First-principles data

- C26H12Br4GaS14 [P21/m], +0.8% biaxial strain in the (001) plane: HSE06+D3(BJ) calculated band-gap energy 0.00 eV
- AgCrP2S6 [P2/c], +1.2% uniaxial strain along [001]: r²SCAN+rVV10 (remark: not the ground state) distance from chromium to the furthest atom in its first coordination sphere 2.455 angstrom, average lateral strain -0.265 %
- MgIrSrBa [R3m]: HSE06 hybrid DFT DOS within ~0.2 eV of E<sub>F</sub> 0.638 states/eV per atom
- scandium sesquioxide (Sc<sub>2</sub>O<sub>3</sub>) [P6<sub>3</sub>/mmc]: GGA-PBEsol second-order elastic constant C<sub>33</sub> 246.3 GPa, second-order elastic constant C<sub>44</sub> 80.00 GPa, Poisson's ratio from the Hill-averaged bulk and shear moduli 0.324, v<sub>L</sub> (polycrystal) 8.380 km/s, polycrystalline transverse sound velocity 4.278 km/s, Debye temperature derived from elastic moduli 622.0 K; vs experiment: Sc2O3 (Ia-3): Poisson's ratio = 0.288 (polycrystal, 99.8% dense, ultrasonic pulse-echo), longitudinal speed of sound = 8.8 km/s (at room temperature, by ultrasonic pulse-echo, on a polycrystal), transverse speed of sound = 4.8 km/s (at room temperature, by ultrasonic pulse-echo, on a polycrystal)
- CaBaAsBr [R-3m]: GGA-PBEsol electron effective mass m* 0.65 m_0
- GaNiKF<sub>6</sub> [P312]: GGA-PBEsol largest local magnetic moment (spin contribution) 1.693 μB, median optical transition energy 12.99 eV
- InMg<sub>2</sub>SrGe [I4mm]: PET-OMat-S (machine-learned potential) (remark: without LO-TO splitting) ω<sub>max</sub>(Γ) 239 cm-1
- Zn<sub>5</sub>CoSc<sub>6</sub> [Immm]: r2SCAN meta-GGA DOS within ~0.4 eV of E<sub>F</sub> 0.622 states/eV per atom
- BiIn<sub>2</sub>Ni<sub>3</sub> [P6/mmm], under biaxial strain of +0.75% in the (0001) plane: r2SCAN meta-GGA DOS within ~0.2 eV of E<sub>F</sub> 0.686 states/eV per atom, strain energy 1.235 meV atom⁻¹, average of the two in-plane principal stresses (tension taken as positive) 1.602 GPa
- Lu2Si2S7 [C2/m]: HSE06 hybrid DFT D<sub>calc</sub> 4.015 g/cm3, ⟨d<sub>NN</sub>⟩ 2.211 angstrom, unit-cell parameter a 8.554 angstrom, length of lattice vector b 10.73 angstrom, unit-cell edge length c 5.814 angstrom, interaxial angle β in the conventional cell 102.2 deg
- ZrWGe [I4/mmm]: GGA-PBEsol cell volume per atom 17.4 Å³/atom
- NaAg3TiTe4 [P-43m]: r2SCAN meta-GGA unit-cell parameter a 6.583 angstrom, D<sub>calc</sub> 5.268 g/cm3, ⟨d<sub>NN</sub>⟩ 2.742 angstrom